[PW91] NaO4I (I41/a, No. 88) (remark: without LO-TO splitting): top optical phonon = 720 cm⁻¹ [experiment: highest zone-centre phonon = 847.3 cm⁻¹ (powder, 293 K, Raman)]
[PET-OMAD-S (machine-learned potential)] cubic ReO3 (remark: without LO-TO splitting): top optical phonon = 710 cm⁻¹
[MACE-MPA-0 (machine-learned potential)] B1 TiC (remark: without LO-TO splitting): top optical phonon = 461 cm⁻¹
[PBEsol] scandium aluminum nitride ScAlN2 (P4/mmm, No. 123) (remark: without LO-TO splitting): top optical phonon = 630 cm⁻¹
[PBEsol] D022 NbAl3 (I4/mmm, No. 139), +2.25% equibiaxial strain in (001), other strain components zero (remark: without LO-TO splitting): top optical phonon = 326 cm⁻¹
[PBEsol] PbNaO2 (P4/mmm) (remark: without LO-TO splitting): top optical phonon = 419 cm⁻¹
[PBE] calcium lutetium tantalum oxide Ca2LuTaO6 (P4/mmm, No. 123) (remark: without LO-TO splitting): top optical phonon = 820 cm⁻¹
[PET-MAD-S 1.6 (machine-learned potential)] Sn2GePb (R3m, No. 160) (remark: without LO-TO splitting): top optical phonon = 203 cm⁻¹
[PBEsol] Se (P3121) (remark: without LO-TO splitting): top optical phonon = 201 cm⁻¹ [experiment: highest zone-centre phonon = 237 cm⁻¹ (trigonal selenium, single crystal, A1, Raman)]
[PBE] Ca4PBiO (I4mm, No. 107), (100) plane strained biaxially by +1% (remark: without LO-TO splitting): top optical phonon = 360 cm⁻¹
[PBE+D3(BJ)] InGa3Se3S (P3m1, No. 156), (0001) plane strained biaxially by +2% (remark: without LO-TO splitting): top optical phonon = 299 cm⁻¹
[PET-MAD-S 1.6 (machine-learned potential)] Si3C2Ge (I-4m2, No. 119) (remark: without LO-TO splitting): top optical phonon = 727 cm⁻¹